Simulation summary

formula; symmetry; system; functional; remark; calculated band gap [eV]; experiment
HfZr3CN2; Imm2; -; HSE06; -; 0.00; -
TiRuPt; P63/mmc; -; LDA; -; 0.00; -
monoclinic SnHgAg2S2Te2; C2; -; r2SCANh; -; 0.58; -
C5P4; R3c; -; HSE06+D3(BJ); -; 3.44; -
trigonal Mo3WSSe7; P3m1; 4.5 GPa; Hartree-Fock; doubtful: the k-mesh, or the interpolation on it, may be too coarse; 4.14; -
InGa2BAs3P; Cm; -; HSE06; -; 0.67; -
monoclinic PtHfSe2Te2; C2/m; -; HSE06; -; 0.00; -
tetragonal TbOF; P4/nmm; lattice parameters set to ErOF values; HSE06; -; 0.00; -
rhombohedral Bi3AsSe6; R3m; -; r2SCAN+D3(BJ); -; 0.37; -
orthorhombic AuCaSi; Pmma; -; HSE06; -; 0.00; -
monoclinic PdSe2 (palladium diselenide); P21/c; -2% isotropic strain within the (001) plane; PBE0; -; 1.39; unstrained PdSe2 (layered pentagonal, Pbca): band gap = 0.5 eV (optical transmission and reflection)
hexagonal GaPtCa; P63/mmc; -; r²SCAN; -; 0.00; -